Formula  Space group  Case  Functional  Fractional contribution of the wave-like channel to κph at room temperature from the BTE using a machine-learning potential (MLP) [%]  τ_4ph⁻¹/τ_tot⁻¹ for heat-carrying phonons at room temperature (machine-learned potential, Boltzmann equation) [%]  Λ at κ_cum/κL = 0.5 (MLP-based phonon BTE, 300 K) [nm]  κL along a at room temperature (MLIP, BTE) [W m⁻¹ K⁻¹]  BTE-calculated LTC along the b axis at room temperature using a machine-learning force field (MLFF) [W m⁻¹ K⁻¹]  κL along c at room temperature (MLIP-BTE) [W m⁻¹ K⁻¹]  experiment
ordered Mg0.2Zn0.8Te  I-4  temperature: 300  Boltzmann equation in PET-MAD, on a structure that the potential relaxed and DFT didn't  1.00  21.0  653.5  19.52  19.52  18.78  -
benitoite-type BaSi4O9  -  temperature: 300  Boltzmann equation in PET-MAD, on a structure that the potential relaxed and DFT didn't  11.38  4.3  9.7  3.58  3.58  8.70  -
Hf2(CN2)N2  P-3m1  temperature: 300  Boltzmann equation in PET-MAD, on a structure that the potential relaxed and DFT didn't  4.50  17.5  18.1  4.62  4.62  4.28  -
GaSiO3  P-31m  temperature: 300  Boltzmann equation in PET-MAD, on a structure that the potential relaxed and DFT didn't  1.52  2.1  213.0  41.33  41.33  24.47  -
alpha-Y2TiO5  -  temperature: 300  Boltzmann equation in PET-MAD, on a structure that the potential relaxed and DFT didn't  8.04  3.5  41.5  4.18  9.87  6.15  -
CuAlSiSe4  I-4  temperature: 300  Boltzmann equation in PET-MAD, on a structure that the potential relaxed and DFT didn't  1.48  9.5  134.2  5.21  5.21  6.33  -
SnW2O8  P2/c  temperature: 300  Boltzmann equation in PET-MAD, on a structure that the potential relaxed and DFT didn't  3.32  3.8  68.5  8.98  7.75  8.07  -
Bi2Se3  R-3m  temperature: 300  Boltzmann equation in PET-MAD, on a structure that the potential relaxed and DFT didn't  8.05  8.3  26.5  2.40  2.40  0.77  thermal conductivity 2.39 W/(m K) (in the basal plane, 300 K, less the electrons' part, lattice part), thermal conductivity 2.4 W/(m K) (tetradymite, 300 K)